antiperovskite Sc3InN (Pm-3m), at 3 GPa | PET-OMAD-S (machine-learned potential) | mean atomic volume: 16.8 Å3/atom; vs experiment: Sc3InN (Pm-3m) at ambient pressure: volume 17.60 Å³/atom (diffraction)
ZnMn<sub>2</sub>W (P4/mmm) | PET-OMat-S (machine-learned potential) (remark: without LO-TO splitting) | highest-frequency Γ mode without LO–TO splitting: 236 cm-1
Y<sub>2</sub>CBrCl (Cm), Cm order | r2SCAN+D3(BJ) (remark: doubtful) | harmonic average of the effective mass of holes over crystal directions: 1.162 m_e
W<sub>6</sub>Mo<sub>2</sub>Nb<sub>2</sub>Ta (Cm), -3% biaxial strain in the (100) plane | SevenNet-0 (machine-learned potential) | elastic strain energy: 19.96 meV atom⁻¹ | mean biaxial stress (tension positive): -6.148 GPa